DFT (r2SCAN) run on La3Pt2 [R-3], on the lattice of La3Rh2 finished: mean distance to the nearest neighbour = 2.964 Å, mean distance from the Pt site to its 9 nearest neighbours = 3.095 Å
DFT-PBEsol run on Au₂P [Fd3̄m, no. 227] finished: volume = 18 Å³ per atom
PBE+D3(BJ) run on WTaS₃Se [P3m1, no. 156], on the lattice of WReS3Se finished: density of states within about 0.2 eV of the Fermi level = 0.405 states/eV per atom
PET-MAD-S 1.6+D3(BJ) (machine-learned potential) run on tin carbide [R3m, no. 160], +1.5% biaxial strain in the (0001) plane finished: energy relative to the unstrained cell = 7.179 meV/atom, mean in-plane stress, positive in tension = 4.715 GPa
PBE+D3(BJ) run on In₆GaAlN₈ [P3m1, no. 156] (remark: doubtful: it includes the strain energy of another functional's geometry) finished: formation energy = -0.2 eV per atom
DFT (LDA) run on gallium selenide, ultrathin sheet, +0.5% uniaxial strain along a shortest lattice vector finished: lowest optical phonon at the zone centre (negative if imaginary) = 54.22 cm⁻¹
DFT-PBEsol run on 15R-silicon carbide, +1% biaxial strain in the (0001) plane (remark: without LO-TO splitting) finished: highest zone-center phonon frequency = 914 cm⁻¹ [experiment: unstrained SiC (15R, R3m): highest zone-centre phonon 965 cm⁻¹ (Raman)]
DFT-PBE run on NbWMo2S5Se3, sheet, +2% biaxial strain in its plane finished: mean distance to the nearest neighbour = 2.465 Å, height between the outermost atoms = 3.428 Å, shortest distance from Mo to its first shell of neighbours = 2.429 Å, longest distance from Mo to its first shell of neighbours = 2.576 Å
DFT-PBE run on ScNbN₂O [Cmmm, no. 65], +1% uniaxial strain along [010] finished: volume = 17 Å³ per atom
DFT (LDA) run on YSc2Ga3N6 [Cm] finished: mean electron effective mass = 0.51 electron masses
AM05 run on Y₅AlAs₆ [P6̄m2, no. 187] (remark: doubtful: it includes the strain energy of another functional's geometry) finished: formation energy = -1.0 eV per atom
DFT-PBEsol run on ordered Hf₀.₆₂₅Ti₀.₃₇₅N [C2/m, no. 12], +3.6% shear strain between [010] and [001] finished: density of states within about 0.4 eV of the Fermi level = 0.360 states/eV per atom, energy relative to the unstrained cell = 7.450 meV/atom, shear stress = 6.315 GPa
DFT (r2SCAN) run on ordered Cd₀.₅Zn₀.₅O [R3m, no. 160], +2% uniaxial strain along [0001] finished: calculated smallest direct gap = 0.287 eV
DFT-PBEsol run on zinc-blende BP [F-43m] finished: volume = 12 Å³ per atom [experiment: volume 11.77 Å³/atom (diffraction)]
DFT-PBEsol run on Nb2RhGa [Pmmm] finished: formation energy = -0.4 eV per atom
optB88-vdW run on hcp ruthenium [P6₃/mmc, no. 194], -0.5% biaxial strain in the (0001) plane (remark: without LO-TO splitting) finished: highest zone-center phonon frequency = 251 cm⁻¹